CsOsF₆ (R3̄m, no. 166), +3.6% shear strain between [1-100] and [11-20]
functional: SOGGA
remark: without LO-TO splitting
highest Γ-point phonon frequency: 669 cm⁻¹

PbSi₇ (Cm, no. 8)
functional: DFT (r2SCAN)
theoretical density: 3.788 g cm⁻³
average nearest-neighbor distance ⟨d_NN⟩: 2.380 Å
unit-cell edge length a: 13.16 Å
b-axis length: 3.960 Å
c lattice constant: 6.891 Å
angle between the a and c axes of the conventional cell: 99.79 degrees

ferroelectric NaNO₂
functional: hybrid DFT (HSE06)
mean atomic volume: 13 Å³/atom
lab value: volume 13.00 Å³/atom (30 K, diffraction)

CuMnAs (P4/nmm, no. 129)
functional: hybrid DFT (HSE06)
remark: not the ground state; doubtful: it relaxed to a cell whose proportions differ from the given one's by over 8%
net spin moment: 1.6 μ_B/atom

Cs₂CaS₂ (Ibam, no. 72)
functional: DD-PBE0
calculated bandgap energy: 4.5 eV

WMoRuNi (Pmmm, no. 47)
functional: DFT-PBEsol
remark: without LO-TO splitting
highest Γ-point phonon frequency: 239 cm⁻¹

LuTiNO₂ (I2₁2₁2₁, no. 24), on the lattice of LaTiNO2
functional: hybrid DFT (HSE06)
calculated bandgap energy: 2.5 eV

Pb2CaAsBr2Cl (P4/mmm)
functional: DFT (LDA)
ΔH_f: -1.1 eV/atom

BaCaGa4O8 (Imm2), at 20 GPa
functional: DFT-PBEsol
softest optical mode frequency at q = 0 (negative if unstable): 95.84 cm⁻¹
mean electronic dielectric constant ε_∞: 3.758
directionally averaged long-wavelength refractive index: 1.938

MoNi (P2₁/m, no. 11)
functional: DFT (r2SCAN)
remark: doubtful
⟨v_F⟩: 3.363 10⁵ m/s

base-centered orthorhombic (BCO) NiTi, -1.5% biaxial strain in the (001) plane, other dimensions held
functional: DFT (LDA)
density of states within about 0.2 eV of the Fermi energy: 0.712 states/eV per atom
⟨v_F⟩: 2.121 10⁵ m/s

Na₂MgZrSe₄ (P2/m, no. 10), -0.5% biaxial strain in the (010) plane
functional: vdW-DF-cx
calculated bandgap energy: 0.7 eV